{"compound": "hexagonal La2O3", "system": "uniaxial [1-100] strain of +1%", "method": "GGA-PBEsol", "cell volume per atom [Å^3/atom]": 16.0, "measured": "unstrained La2O3 (Ia-3): volume = 18.62 Å³/atom (diffraction)"}
{"compound": "Cu2SiO4", "space_group": "I-42d, #122", "system": "+1.6% equibiaxial strain in (001)", "method": "HSE03", "cell volume per atom [Å^3/atom]": 11.4}
{"compound": "Ti3NbAl4 intermetallic", "space_group": "Pm, #6", "method": "PET-OMAD-S (machine-learned potential)", "cell volume per atom [Å^3/atom]": 16.0}
{"compound": "ZrHf3CN3", "space_group": "Amm2", "method": "PET-OMAD-S (machine-learned potential)", "cell volume per atom [Å^3/atom]": 11.7}
{"compound": "PdIn2 intermetallic", "space_group": "R-3m, #166", "method": "PET-MAD-S 1.6 (machine-learned potential)", "cell volume per atom [Å^3/atom]": 20.9}
{"compound": "ordered InP0.25Sb0.75", "space_group": "P3m1, #156", "method": "r²SCAN", "cell volume per atom [Å^3/atom]": 32.8}
{"compound": "AuAlS2", "space_group": "I-42d", "method": "SevenNet-l3i5 (machine-learned potential)", "cell volume per atom [Å^3/atom]": 21.6}
{"compound": "Zr2Zn2Sn", "space_group": "Cmmm", "method": "HSE03", "cell volume per atom [Å^3/atom]": 19.0}